Simulation summary

When Cl6Cs2InLi (R-3m) (biaxially strained by +1.6% in the (0001) plane) is calculated with HSE06@PBE, the calculated VBM–CBM gap is 4.72 eV.
When Al2GaInN4 (Pm) is calculated with DFT (r2SCAN), the harmonic mean of the directional hole effective masses is 0.614 mₑ.
We ran HSEsol on LiNiO7P2 (C2) (biaxially strained by +0.8% in the (100) plane) and found that its maximum local spin moment is 0.950 μB.
We ran DFT-PBEsol on Ge2Si4W3 (Fmm2) (biaxially strained by +0.8% in the (010) plane) (remark: doubtful) and found that its density of states within about 0.2 eV of the Fermi energy is 0.141 states/eV per atom.
We ran DFT-PBEsol on barium sulfide (BaS) (P63/mmc) (uniaxial [1-100] strain of +2.4%) and found that its cell volume per atom is 32.2 Å³/atom. Experiment gives unstrained BaS (Fm-3m) a volume of 32.58 Å³/atom (diffraction).
When BrClLiNa (R3m) is calculated with DFT-PBE, the incompressibility is 25 GPa.
We ran DFT-PBE on calcium fluoride (CaF2) (Fm-3m) (biaxially strained by +1% in the (001) plane) and found that its mass density is 3.047 g/cm3, its average distance from each atom to its closest neighbor is 2.400 Å, its shortest Ca–neighbor distance in the first coordination shell is 2.400 Å, its longest Ca bond length in the first coordination shell is 2.400 Å and its lattice strain perpendicular to the (001) planes is -0.507 %. As measured, unstrained CaF2 (fluorite, Fm-3m) has a density of 3.2 g/cm³ (colorless).
When beta-NaFeO2-type zinc germanium nitride is calculated with DFT-PBEsol, the static k value is 10.5.
When titanium aluminide (TiAl) (R-3m) is calculated with DFT-PBE, the mass density is 3.698 g/cm3, the average distance from each atom to its closest neighbor is 2.866 Å, the a is 2.884 Å, the c-axis lattice parameter is 14.00 Å and the minimum distance from Al to any other atom is 2.866 Å. Experiment gives TiAl (P4/mmm) a density of 3.9 g/cm³.
We ran DFT-PBE on lanthanum tantalate (LaTaO4) (P-4m2) (keeping the YTaO4 lattice) and found that its calculated lowest direct band-gap energy E_dir is 1.985 eV.
We ran PBEsol+D3(BJ) on Ga2SeS (Cm) and found that its E_form is -0.66 eV atom⁻¹.
When ordered CsI0.75Br0.25 (Im-3m) is calculated with PW91, the cell volume per atom is 48.6 Å³/atom.
We ran DFT-PBEsol on Br3CsV (P63/mmc) ((0001)-layered antiferromagnetic order) and found that its cell volume per atom is 29.8 Å³/atom. As measured, Br3CsV (P63/mmc) has a volume of 31.36 Å³/atom (diffraction).
We ran DFT (LDA) on AlIn5Li6 (P3m1) and found that its density of states within about 0.4 eV of the Fermi energy is 0.165 states/eV per atom.
We ran DFT (r2SCAN) on N2PbTi (P4/nmm) (remark: doubtful) and found that its me* is 0.34 mₑ.
When ordered MnS0.8Se0.2 (R3m) (keeping the Cd5S4Se lattice) is calculated with DFT-PBEsol (remark: doubtful: the gap is so narrow that the bands may be inverted), the harmonic mean of the directional hole effective masses is 0.244 mₑ.
When HLi4P (I41/a) is calculated with DFT (LDA), the harmonic mean of the directional hole effective masses is 1.343 mₑ.
We ran DFT-PBEsol on ordered Ga0.5Al0.5As (P3m1) (keeping the GaAlP2 lattice) and found that its incompressibility is 115 GPa.
We ran HSEsol on SiGe (Pmma) and found that its calculated lowest direct band-gap energy E_dir is 1.117 eV.
When AsBrW (P-6m2) (under 1 GPa pressure) is calculated with rev-vdW-DF2, the a is 3.137 Å, the c-axis lattice parameter is 13.71 Å, the mass density is 9.620 g/cm3, the average distance from each atom to its closest neighbor is 2.635 Å, the shortest W–neighbor distance in the first coordination shell is 2.606 Å and the longest W bond length in the first coordination shell is 2.664 Å.
We ran MACE-MPA-0 (machine-learned potential) on Pd2Ni2SiGe3 (Pm) (-2% biaxial strain in the (001) plane) and found that its cell volume per atom is 14.3 Å³/atom.
When C3Mo2NZr2 (R-3m) is calculated with DFT-PBEsol, the E_form is -0.53 eV atom⁻¹.
When BaSrHf2O6 (Amm2) is calculated with DFT (r2SCAN), the E_form is -3.64 eV atom⁻¹.
When GeSi7TaW3 (Cm) (+4.5% strain along [010], no Poisson relaxation) is calculated with DFT (r2SCAN), the energy difference ΔE with respect to the unstrained lattice is 29.03 meV/atom and the σ_uniaxial (tensile > 0) is 14.63 GPa.